First-principles data

crystal, space group, functional, bulk modulus B [GPa], lab value
rhombohedral GaAl₃O₆, #146, PBE, 222, -
rhombohedral La₂PbSnO₆, #148, PBEsol, 93, -
hexagonal TaSiC₂, #186, MACE-MPA-0 (machine-learned potential), 165, -
trigonal Tl₂SnF₆, #164, PBEsol, 34, -
tetragonal Li₂ZnSnS₄, #82, SevenNet-0 (machine-learned potential), 36, -
orthorhombic HfSn₂GeO₈, #35, MACE-MPA-0 (machine-learned potential), 187, -
rhombohedral LaBiFe₂O₆, #146, CHGNet 0.3.0 (machine-learned potential), 90, -
orthorhombic Zr₃GeO₈, #65, rigid-ion Morse (force field), 265, -
rhombohedral NaBiSe₂, #166, PBEsol, 38, -
monoclinic Al₆Sb₅As, #6, PET-OMAD-S (machine-learned potential), 53, -
zinc-blende GaN, -, PBEsol, 188, GaN (P63mc): bulk modulus 202.4 GPa (experimental value quoted from Tsuchiya et al.)
monoclinic Ru₂PtNiSi₄, #6, SevenNet-0 (machine-learned potential), 161, -
Pd3PtNi8, C2/m, EAM (force field), 174, -
orthorhombic PbSrTi₂O₆, #25, SevenNet-0 (machine-learned potential), 55, -
rhombohedral In₅N₄As, #160, PET-MAD-S 1.6 (machine-learned potential), 110, -
cubic Li₂IrCd, #216, PET-OMAD-S (machine-learned potential), 87, -